Simulation summary

AsPo$_{2}$SiZr$_{2}$ [P$\bar{4}$m2] / r2SCAN+rVV10 / average volume per atom 24.6 Å^3/atom
Cs2Zn10P3I13 [Cm] / r2SCAN+rVV10 / average volume per atom 33.0 Å^3/atom
sodium tin arsenide (Na$_{2}$SnAs$_{2}$) [Cmc2$_{1}$] / r2SCAN+rVV10 / average volume per atom 24.8 Å^3/atom
Li11O4(PO4) [P2] / r²SCAN / average volume per atom 8.8 Å^3/atom
HfCo3BeB [P-6m2] / r²SCAN / average volume per atom 10.5 Å^3/atom
HgCl [R3m] / HSE06+D3 / average volume per atom 27.0 Å^3/atom; vs measured: HgCl (I4/mmm): volume 27.35 Å³/atom (diffraction)
lithium cobalt germanide (Li$_{3}$Co$_{2}$Ge$_{2}$) [R$\bar{3}$m], spin-paired calculation / r²SCAN / average volume per atom 12.5 Å^3/atom
Ac3BeAlS7 [P63] / r²SCAN / average volume per atom 24.2 Å^3/atom
Na7Ag [Fm-3m] / r²SCAN / average volume per atom 31.7 Å^3/atom
2H-LiTaS2 [P63/mmc] / r²SCAN / average volume per atom 15.7 Å^3/atom
zirconium titanium carbide (ZrTiC$_{2}$) [R$\bar{3}$m] / r²SCAN / average volume per atom 11.6 Å^3/atom
CaTl$_{3}$ intermetallic [Pm$\bar{3}$m] / r²SCAN / average volume per atom 28.0 Å^3/atom; vs measured: volume 27.54 Å³/atom (diffraction)
AlAsTeZn [R3m] / r²SCAN / average volume per atom 25.5 Å^3/atom
Zn2H4C(CO3)2 [Cm] / r²SCAN / average volume per atom 10.4 Å^3/atom
TlBiTe2 [R-3m] / r2SCAN+rVV10 / average volume per atom 34.7 Å^3/atom
CaMgAl [Imma] / r²SCAN / average volume per atom 24.3 Å^3/atom
strontium titanium niobium oxide (Sr$_{3}$TiNb$_{4}$O$_{15}$) [P4bm] / r²SCAN / average volume per atom 13.2 Å^3/atom
magnesium iridium hydride (Mg$_{2}$IrH$_{2}$) [Cmmm] / r²SCAN / average volume per atom 12.6 Å^3/atom
YScTe2 [R-3m] / r²SCAN / average volume per atom 27.4 Å^3/atom
A15 Nb3Ga [Pm-3n] / r²SCAN / average volume per atom 17.2 Å^3/atom; vs measured: volume 17.21 Å³/atom (diffraction)
W2ReOs4BeB2 [Cmc21] / r²SCAN / average volume per atom 12.2 Å^3/atom
ZrMoC2 [R-3m] / r²SCAN / average volume per atom 11.5 Å^3/atom
PbSe (lead(II) selenide) [Cmcm] / r²SCAN / average volume per atom 29.4 Å^3/atom; vs measured: PbSe (Fm-3m): volume 28.71 Å³/atom (diffraction)
Hf2MoB6 [R-3m] / r²SCAN / average volume per atom 9.5 Å^3/atom